Computed values

DFT-r2SCAN gives Zn2GaSbSO5 [P1, No. 1] an effective mass of electrons of 0.20 m₀.

DFT-PBEsol predicts that PbRhTiLi [F-43m, No. 216] has a mean atomic volume of 16 Å³/atom.

DFT-HSE06 gives PbCaO2S [P4mm, No. 99] (remark: doubtful) a calculated E_gap of 0.4 eV.

DFT-PBEsol gives InSc2Zn [Cmcm, No. 63] a bulk modulus of 79 GPa.

rev-vdW-DF2 gives FeCeGe3 [I4mm, No. 107] (-1% strain applied along the [001] axis) (remark: doubtful: the average over energy may be far from the value at the Fermi level itself, and can even change the other way) an electronic density of states near the Fermi level (within about 0.2 eV) of 1.604 states/eV per atom.

DFT-r2SCAN predicts that NiCuGaAl [F-43m] has a ΔEf of -0.3 eV/atom.

Experimentally, unstrained CdS (hexagonal, P63mc) has a static permittivity of 9.1 (298 K). DFT-PBEsol predicts that zinc-blende CdS (+4.5% shear, axes [001] and [110]) (remark: doubtful) has a static k value of 10.

SevenNet-l3i5 (machine-learned potential) predicts that La2Sr3O5Te [P4/mmm, No. 123] (remark: doubtful: it relaxed to a cell whose proportions differ from the given one's by over 8%) has a mean atomic volume of 23 Å³/atom.

HSEsol predicts that NaS [R3m, No. 160] has a calculated direct gap Eg,dir of 2.148 eV.

DFT-PBEsol predicts that RuLu2LiO6 [P21/c, No. 14] has a lowest zone-center optical phonon frequency (negative if imaginary) of 57.15 cm-1.

BEEF-vdW gives MoW4Ta [P-1, No. 2] an electronic density of states near the Fermi level (within about 0.4 eV) of 0.413 states/eV per atom.

PET-MAD-S 1.6 (machine-learned potential) gives delafossite CoPtO2 (biaxially strained by -1.2% in the (0001) plane) a mean atomic volume of 10 Å³/atom.

DFT-PBEsol gives AlGaSc2 [Fm-3m, No. 225] a mean atomic volume of 18 Å³/atom.

PET-MAD-S 1.6 (machine-learned potential) gives BaPdLiIn [R3m] a C44 of 8.46 GPa, a ν_VRH of 0.347, a polycrystalline longitudinal elastic wave velocity vl of 3.076 km s⁻¹, a transverse wave speed cT in a polycrystalline solid of 1.489 km s⁻¹ and an elastic Debye temperature θD of 165.5 K.

DFT-PBEsol gives LaLiTe2 [R-3m, No. 166] a lowest zone-center optical phonon frequency (negative if imaginary) of 90.75 cm-1.

HSEsol predicts that MgCd3STe3 [R3m, No. 160] has a calculated E_gap of 1.2 eV.

SCAN+rVV10 predicts that OsYH6 [R-3m, No. 166] has an electronic density of states near the Fermi level (within about 0.2 eV) of 0.087 states/eV per atom, a spin polarization P close to the Fermi level of -65.74 % and a largest single-site spin moment (m_max) of 0.865 Bohr magnetons.

DFT-HSE06 predicts that Rh2IrV [P4/mmm, No. 123] has a calculated E_gap of 0.0 eV.

HSEsol gives α-Cr2Ti (biaxially strained by +3% in the (001) plane) (remark: without LO-TO splitting) a highest phonon wavenumber at q = 0 (without LO–TO splitting) of 403 cm-1.

DFT-HSE06 gives Sc6Co4NiPd [I4/mmm] an electronic density of states near the Fermi level (within about 0.4 eV) of 0.352 states/eV per atom, a spin polarization P close to the Fermi level of 31.67 %, a largest single-site spin moment (m_max) of 1.522 Bohr magnetons and an enthalpy of mixing ΔH_mix from the P4/mmm end members Sc3Co2Pd and Sc3Co2Ni of 7.972 meV atom⁻¹.

DFT-r2SCAN gives HfTaAl4 [F-43m] a ΔEf of -0.4 eV/atom.

As measured, ZrO2 (P21/c) at ambient pressure has a volume of 11.72 Å³/atom (diffraction). DFT-r2SCAN gives monoclinic ZrO2 (at 5 GPa) a mean atomic volume of 11 Å³/atom.

PET-MAD-S 1.6 (machine-learned potential) predicts that K2SnBr4 [C2/m] (remark: without LO-TO splitting) has a highest phonon wavenumber at q = 0 (without LO–TO splitting) of 138 cm-1.

DFT-HSE06 predicts that BaCaAlAu2 [I-4m2] (on the lattice of BaCaMgAu2) has an electronic density of states near the Fermi level (within about 0.2 eV) of 0.495 states/eV per atom.

DFT-PBEsol gives Al3PdSr3Ge2 [P-62m, No. 189] (remark: doubtful) an electronic density of states near the Fermi level (within about 0.2 eV) of 0.420 states/eV per atom.

When unstrained SiC (3-layer polytype, F-43m) is measured, the highest zone-centre phonon is 795 cm⁻¹ (Raman). DFT-PBEsol gives 21R-SiC (+3.6% strain applied along the [1-100] axis) (remark: without LO-TO splitting) a highest phonon wavenumber at q = 0 (without LO–TO splitting) of 926 cm-1.

SevenNet-l3i5 (machine-learned potential) predicts that AlGaIn2As4 [R3m, No. 160] has a ΔEf of -0.3 eV/atom.

optPBE-vdW gives Sn3PdAu4 [Pmm2, No. 25] a calculated E_gap of 0.0 eV.

DFT-PBEsol gives Be2PN3 [Cmc21, No. 36] (at 10 GPa) (remark: without LO-TO splitting) a highest phonon wavenumber at q = 0 (without LO–TO splitting) of 1052 cm-1.

PET-MAD-S 1.6 (machine-learned potential) predicts that SnGe2 [I41/amd, No. 141] has a ΔEf of 0.0 eV/atom.

HSE03 gives PdY [Cmcm, No. 63] (+2.4% strain along [010], no Poisson relaxation) a lowest zone-center optical phonon frequency (negative if imaginary) of 88.18 cm-1.

PET-OMat-S (machine-learned potential) gives Ta2TiMo3 [P4/mmm] a G_Hill of 29.12 GPa, an isotropic Young's modulus in the Voigt–Reuss–Hill (VRH) scheme of 83.27 GPa, a C11 of 294.0 GPa, a C12 of 150.7 GPa, a C13 of 150.8 GPa and a C33 of 287.7 GPa.